Computed values

Crystal, Symmetry, System, Theory, Remark, Result, expt.
YTiGe, "P4/nmm, No. 129", (001) face, PBEsol, -, work function φ 2.93 eV, -
Sr3Be2ZnSi3, "Cmcm, No. 63", (112) face, r2SCAN, -, γ_surf 1.05 J m⁻², -
Sc8HfB12N2F, "R3m, No. 160", -, "PBEsol, for its lowest face", -, surface formation energy per unit area 0.24 J m⁻²; work function 4.06 eV, -
La7Sc8ThO24, "P-1, No. 2", (10-2) face, r2SCAN, -, γ_surf 1.18 J m⁻², -
CuNiAsO4, "P-1, No. 2", "element: Cu, temperature: 600, vacancies: 0", "PET-OMat corrected by r²SCAN+U, by classical dynamics", an upper limit, log Cu tracer diffusivity (or upper bound) in the defect-free crystal at 600 K -7.35 log₁₀ of cm²/s; log₁₀ Cu-ion conductivity (or upper bound) of the defect-free crystal at 600 K from MD with a DFT-corrected potential -2.72 S/cm, -
CrNb2AsTe3, P21/m, -, r2SCAN, -, bulk modulus K 59 GPa, -
Hf3O3N2, "Cmc21, No. 36", (010) face, r2SCAN, -, γ_surf 1.45 J m⁻², -
Ba4CuZn3Si19, "R3c, No. 161", (0001) face, r2SCAN, -, γ_surf 0.93 J m⁻², -
TiNbN2, "P4/nmm, No. 129", -, r2SCAN, -, net magnetization 0.00 μ_B/atom, -
Mg2OsBr6, R-3, -, r²SCAN+rVV10, -, "calculated smallest direct band-gap energy Eg,dir 2.28 eV", -
Ni26Pt5AuGe29Si2B, "Pm, No. 6", "(011) face, slab: large", r2SCAN, -, r2SCAN-calculated adsorption energy E_ads for H2O -0.56 eV; r2SCAN-calculated adsorption energy E_ads for NH3 -1.33 eV; r2SCAN adsorption energy difference (H2O minus NH3) 0.77 eV, -
TlCu4S3, "P4/mmm, No. 123", (001) face, r2SCAN, -, γ_surf 0.21 J m⁻², -
RbTl3Cr2V2Cl12, "Pm, No. 6", -, HSE06, -, calculated energy gap 3.12 eV, -
SrLa2Y4NiBi5S2, "R3m, No. 160", -, r²SCAN+rVV10, -, crystallographic density Dx 7.27 g/cc; cohesive energy 4.84 eV/atom; total DOS at the Fermi energy 0.225 per eV per atom, -
Zr6VBr11, "P-1, No. 2", (01-1) face, r²SCAN+rVV10, -, γ_surf 0.16 J m⁻², -
BaLuGaO2S2, "Pnma, No. 62", -, an estimate of Ce³⁺'s light (r²SCAN+U ΔSCF and a learned potential's force constants), -, estimated ΔE_Stokes(Ce³⁺) 0.29 eV; predicted full width at half maximum of each of the two Ce³⁺ emission sub-bands at room temperature 220 meV, -
LiInSeS, "Pmc21, No. 26", -, r2SCAN, -, net magnetization 0.00 μ_B/atom, -
GdSc22TiTe12S24, "Pm, No. 6", -, r²SCAN+rVV10, the magnetic order is undecided, site magnetic moment (max.) 6.95 μB; magnetic polarization J 0.06 T; energy advantage of parallel spin alignment over the best alternative arrangement 0.0 meV per magnetic atom, -
RbNi15N3, "Cmmm, No. 65", -, r2SCAN, the magnetic order is undecided, net magnetization 0.32 μ_B/atom, -
ordered Mg0.8Cd0.2S, "C2/m, No. 12", (101) face, r²SCAN+rVV10, -, γ_surf 0.60 J m⁻², -
pyrochlore Y2Hf2O7, "Fd-3m, No. 227", -, r2SCAN, -, bulk modulus K 182 GPa, -
In22TcSiAs8Te24, Cm, -, r²SCAN+rVV10, -, net magnetization 0.00 μ_B/atom, -
SiS2, "P-3c1, No. 165", -, r²SCAN+D4, -, crystallographic density Dx 2.67 g/cc; energy relative to the most stable decomposition products 112 meV/atom, SiS2 (Ibam): density = 2020 kg/m³ (298 K)
Hf3Cu2Ag, "Fd-3m, No. 227", (111) face, r2SCAN, -, γ_surf 1.66 J m⁻², -
ordered Hf0.5Ti0.5Ga2, "I-4m2, No. 119", -, r2SCAN, -, crystallographic density Dx 8.58 g/cc; energy relative to the most stable decomposition products 6 meV/atom; cohesive energy 4.22 eV/atom; total DOS at the Fermi energy 0.29 per eV per atom, -
TlFeO3, "Pnma, No. 62", (121) face, r²SCAN+U, -, ionization potential 6.44 eV, -
Ba15EuNi16O32, "Pm, No. 6", -, HSEsol, -, crystallographic density Dx 6.08 g/cc; energy relative to the most stable decomposition products 14 meV/atom, -
EuSc22HfTe12S24, "Pmm2, No. 25", -, r²SCAN+rVV10, the magnetic order is undecided, net magnetization 0.12 μ_B/atom, -
IrCuBe4, F-43m, -, r2SCAN, -, net magnetization 0.00 μ_B/atom, -
LaY2ScNi4, "Pmm2, No. 25", -, r2SCAN, -, bulk modulus K 72 GPa, -
SrCaZr2O6, R-3, -, B3LYP, -, average volume per atom 14.6 Å³/atom, -
CuAl2SbTe2, "I-4m2, No. 119", (001) face, r²SCAN+rVV10, may be polar, γ_surf 1.11 J m⁻², -